Calculated properties

- diopside (CaMgSi2O6) [C2/c], -2% biaxial strain in the (001) plane: rigid-ion Morse (force field) strain energy 5.847 meV atom⁻¹, avg. in-plane stress (+ = tension) -4.411 GPa
- MgMnS2 [P-4m2]: PET-OMat-S (machine-learned potential) Debye temperature derived from elastic moduli 315.4 K
- Cu2ZnSnSe4 [I-42m]: DFT (PBE) volume 23.9 A^3/atom [lab value: volume = 22.93 Å³/atom (diffraction)]
- HfTiO4 (hafnium titanate) [P-421m, #113], -2.4% biaxial strain in (110), no Poisson relaxation: PET-OMat-S+D3(BJ) (machine-learned potential) strain energy 26.72 meV atom⁻¹, avg. in-plane stress (+ = tension) -16.52 GPa
- TaCr4C5 [R-3m, #166]: DFT (PBEsol) N(E) within ~0.2 eV of E_F 0.811 states/eV per atom
- Sc2Se2Te [R-3m, #166]: r²SCAN+rVV10 ΔE_f -1.73 eV atom⁻¹
- Nb2W2As3P5 [Cm, #8], +1% axial strain in the [010] direction: DFT (r2SCAN) (remark: doubtful: the average over energy may be far from the value at the Fermi level itself, and can even change the other way) N(E) within ~0.4 eV of E_F 0.286 states/eV per atom
- Ba3Hf2TiO9 [P4/mmm, #123]: MACE-MPA-0 (machine-learned potential) volume 14.3 A^3/atom